| crystal | space group | case | experiment | method | remark | calculated band gap [eV] |
|---|---|---|---|---|---|---|
| SnGeN2(010) surface | Ima2, #46 | 11.5 Å film | - | r²SCAN | - | 0.81 |
| B20 NiSi(001) surface | P213, #198 | 8.9 Å film | bulk NiSi (Pnma): band gap 0 eV (a metal, no gap) | r²SCAN | - | 0.00 |
| rutile-type ZrO2 | P42/mnm | (001) surface, 8.1 Å film | ZrO2 (phase not stated): band gap 5.8 eV (gate oxide) | HSE06@PBE | - | 4.97 |
| NaGaTe2 | I4/mcm, #140 | - | - | vdW-DF-cx | doubtful: the gap is so narrow that the bands may be crossed or inverted | 0.07 |
| cubic AlN(110) surface | F-43m, #216 | 10.8 Å film | bulk AlN (zincblende, F-43m): band gap 5.34 eV | HSE06@PBE | - | 3.88 |
| wurtzite ZnTe(11-20) surface | P63mc, #186 | 4.4 Å film | ZnTe (P63mc): optical gap 3.13 eV (nanostructure, 1.5 nm, (11-20) face, UV-Vis absorption) | HSE06@PBE | - | 3.46 |
| GeP | C2/m, #12 | 2D form, 1 layer | bulk GeP (C2/m): band gap 0.9 eV | PBE+rVV10L | doubtful: the result may owe much to the strain of another method's geometry | 1.37 |
| LiI | Fm-3m | (110) surface, 6.4 Å film | bulk LiI (Fm-3m): band gap 6.0 eV | PBEsol+D3(BJ) | - | 3.23 |